Simulation summary

| Formula | Space group | Theory | Mean atomic volume [Å³ per atom] | experiment |
|---|---|---|---|---|
| Sc2Ni2Sn | P4/mbm | PBEsol | 16.5 | volume 17.00 Å³/atom (diffraction) |
| tetragonal Hf$_6$TaWC$_8$ | I4/mmm, No. 139 | PBEsol | 11.7 | - |
| monoclinic Pt$_2$SSe$_3$ | P2/m, No. 10 | LDA | 19.2 | - |
| tetragonal BaSrZrPbO$_6$ | P4$_2$/mmc, No. 131 | PBEsol | 14.8 | - |
| orthorhombic AuCuSn$_2$ | Pnnm, No. 58 | SevenNet-l3i5 (machine-learned potential) | 21.6 | - |
| cubic Mg$_4$Cu$_3$AuSn$_4$ | P$\bar{4}$3m, No. 215 | PBE | 21.0 | - |
| rhombohedral K$_4$BePAs | R3m, No. 160 | PBE | 33.7 | - |
| cubic BN | - | PET-MAD-S 1.6 (machine-learned potential) | 5.9 | volume 5.91 Å³/atom (diffraction) |
| rhombohedral ScInN$_2$ | R$\bar{3}$m, No. 166 | PET-OMAD-S (machine-learned potential) | 11.8 | - |
| orthorhombic Sn$_5$PbS$_4$Se$_2$ | Amm2, No. 38 | MACE-MPA-0 (machine-learned potential) | 26.6 | - |
| monoclinic NiWO$_4$ | - | PBEsol | 10.4 | volume 10.65 Å³/atom (diffraction) |
| SiSn | C2/m | PET-MAD-S 1.6 (machine-learned potential) | 27.3 | - |